Simulation summary

Ga2AlN2P (P3m1) | DFT-PBEsol | elastic Debye temperature: 534.9 K
SrCa3Te3S (Amm2) | vdW-DF-cx | volume: 30 Å³/atom
V2Ru3Zn (P4/mmm), -0.8% uniaxial deformation along [001] | DFT-HSE06 (remark: doubtful: the k-mesh, or the interpolation on it, may be too coarse) | density of states within about 0.2 eV of the Fermi level: 0.362 states/eV per atom
CaInSCl (R3m) | rVV10 | volume: 28 Å³/atom
Ru2NiCu (R-3m) | r2SCAN+rVV10 | density of states within about 0.2 eV of the Fermi level: 1.185 states/eV per atom | mean Fermi velocity: 3.367 10⁵ m/s
Co2MnIn (Fm-3m) | DFT (LDA) | net magnetic moment: 1.0 μB/atom
AlSb (F-43m), +2% uniaxial deformation along [110] | PBEsol+D3(BJ) (remark: without LO-TO splitting) | highest zone-center phonon frequency: 329 cm-1; vs experiment: unstrained AlSb (F-43m): highest zone-centre phonon 319 cm⁻¹ (infrared reststrahlen reflectivity)
IrAsTe (Pmn21) | DFT-r2SCAN | elastic Debye temperature: 347.8 K
Cs2PtCl2Br2 (Pmm2), (001)-plane biaxial strain: -1% | DFT-HSE06 | lowest optical phonon at the zone centre (negative if imaginary): 47.05 cm⁻¹
antiperovskite Ca3SnO (Pm-3m) | DFT-PBEsol (remark: without LO-TO splitting) | highest zone-center phonon frequency: 297 cm-1
VCrSe4 (P2/m) | DFT-HSE06 | density of states within about 0.4 eV of the Fermi level: 0.304 states/eV per atom | spin polarisation near the Fermi level: 42.21 % | largest spin moment on one atom: 2.988 μB
LiICl2 (P63/mmc) | DFT-r2SCAN | calculated band gap: 1.1 eV
ZnGa6SiN8 (P-42m) | DFT-r2SCAN (remark: doubtful) | hole mass (harmonic mean over directions): 0.999 m_e
HfTi2 (P-62m) | DFT-HSE06 | calculated band gap: 0.0 eV
GaAl4As4Sb (Imm2) | PET-MAD-S 1.6+D3(BJ) (machine-learned potential) | formation energy: -0.5 eV/atom
MgLa2GeO6 (R-3) | DFT-PBEsol | lowest optical phonon at the zone centre (negative if imaginary): 26.25 cm⁻¹ | mean electronic relative permittivity: 4.736 | long-wavelength refractive index (mean over directions): 2.176